Formula & Space group & Case & Functional & Remark & Calculated smallest direct gap [eV] & experiment \\
\hline
lithium chloride (LiCl) & I4/mmm, no. 139 & - & GW (G0W0 from PBE) & - & 8.486 & LiCl (NaCl structure, Fm-3m): band gap 9.4 eV \\
Li$_{5}$CuCl$_{6}$ & C2/m, no. 12 & - & DFT (LDA) & - & 2.924 & - \\
HfTiI$_{8}$ & P2, no. 3 & - & DFT (LDA) & - & 1.016 & - \\
In$_{7}$P$_{6}$As & Imm2, no. 44 & -1.5% uniaxial strain along [001] & DFT (LDA) & doubtful: the gap is so narrow that the bands may be crossed or inverted & 0.016 & - \\
SnGeO4 & P2/c & -1.2% biaxial strain in the (100) plane & B3LYP & - & 3.989 & - \\
wurtzite aluminium phosphide & P6$_{3}$mc, no. 186 & - & PBE0@PBE & - & 3.887 & AlP (cubic, F-43m): smallest direct gap 3.6 eV (4.2 K, at Γ point) \\
CsCl-type rubidium bromide & - & - & HSE06@PBE & - & 5.335 & RbBr (Fm-3m): band gap 7.7 eV (single crystal) \\
NaLiTaVO$_{6}$ & R3, no. 146 & +2.4% biaxial strain in the (11-20) plane & DFT (LDA) & - & 2.100 & - \\
zinc-blende gallium(III) arsenide & - & - & HSE06@PBE & - & 0.864 & band gap 1.43 eV (sphalerite, at Γ) \\
cubic perovskite BZO & - & at 4 GPa & DFT (r2SCAN) & - & 3.992 & BaZrO3 (cubic perovskite, Pm-3m) at ambient pressure: smallest direct gap 4.86 eV (UV-visible transmittance) \\
γ-H$_{2}$CdO$_{2}$ & - & +2% uniaxial strain along [100] & HSE06@PBE & - & 3.306 & - \\
MgZn$_{2}$O$_{3}$ & Cmc2$_{1}$, no. 36 & -3% biaxial strain in the (001) plane & PBE+D3(BJ) & - & 1.478 & MgZn2O3 (alloy, P63mc): band gap 3.99 eV (film, optical transmission) \\
Sn$_{2}$ZrSiO$_{6}$ & Amm2, no. 38 & - & DFT (PBE) & - & 2.040 & - \\
Na$_{7}$LiB$_{4}$O$_{10}$ & P1, no. 1 & +2% biaxial strain in the (001) plane & HSE06@PBE & - & 5.349 & - \\
2H delafossite cuprous aluminate & - & -1.5% uniaxial strain along [0001] & hybrid DFT (HSE06) & - & 3.956 & - \\
Sc2Cl3Br3 & Pm & - & hybrid DFT (HSE06) & - & 3.755 & - \\
BiSbTe$_{3}$ & R3m, no. 160 & -0.75% biaxial strain in the (0001) plane & r2SCAN+rVV10+SOC & doubtful: the gap is so narrow that the bands may be crossed or inverted & 0.024 & - \\
YGa2AlN4 & Pm & -1.6% biaxial strain in the (001) plane & HSE06@PBE & - & 3.014 & - \\
Cs$_{2}$Pb$_{2}$F$_{3}$I$_{3}$ & Pmm2, no. 25 & - & HSE06@PBE & - & 3.451 & - \\
HfZr$_{3}$O$_{8}$ & Cmmm, no. 65 & at 2 GPa & HSE06@PBE & - & 5.468 & - \\
t-zirconium dioxide & - & -0.75% uniaxial strain along [110] & HSE06@PBE & - & 6.175 & ZrO2 (tetragonal, P42/nmc): smallest direct gap 5.87 eV (film, nanostructure, 5 nm layers in Al2O3 nanolaminate, Al2O3 absorption subtracted, optical transmission and reflection) \\
tausonite (STO) & - & +2% biaxial strain in the (001) plane & hybrid DFT (HSE06) & - & 3.589 & unstrained SrTiO3 (cubic perovskite, Pm-3m): smallest direct gap 3.75 eV \\
Pb6HgZnS8 & P2/m & on the lattice of Pb6HgZnSe8 & HSE06@PBE & - & 1.568 & - \\
Cs2TiCl6 & Fm-3m & +2.25% shear strain between [110] and [001] & r2SCANh & - & 3.433 & - \\
CdZnSeS & I212121 & - & DFT (PBEsol) & - & 1.174 & Cd0.5Zn0.5S0.5Se0.5 (wurtzite, P63mc): band gap 2.45 eV (film, 300 K, optical transmission) \\
Ga7As6Sb & I-4m2 & -0.8% biaxial strain in the (001) plane & DFT (LDA) & doubtful: the gap is so narrow that the bands may be crossed or inverted & 0.051 & - \\
TiRuO$_{3}$ & R3c, no. 161 & - & GW (G0W0 from PBE) & - & 1.033 & - \\
GaAl$_{5}$P$_{6}$ & P3m1, no. 156 & - & HSE06@PBE & - & 2.782 & - \\
Ga$_{2}$AlAs$_{3}$ & Imm2, no. 44 & -0.75% biaxial strain in the (001) plane & HSE06@PBE & - & 1.742 & - \\
SnSSe & I2$_{1}$2$_{1}$2$_{1}$, no. 24 & - & hybrid DFT (HSE06) & - & 2.174 & - \\
silver tantalate (AgTaO$_{3}$) & R$\bar{3}$c, no. 167 & +1.5% uniaxial strain along [0001], other dimensions held & hybrid DFT (HSE06) & - & 3.256 & - \\
tetragonal CaTiO3 & I4/mcm & +2.4% biaxial strain in the (001) plane, other dimensions held & PBEsol+U & - & 2.512 & unstrained CaTiO3 (orthorhombic perovskite, Pnma): smallest direct gap 3.5 eV (Gamma-Gamma, approximate) \\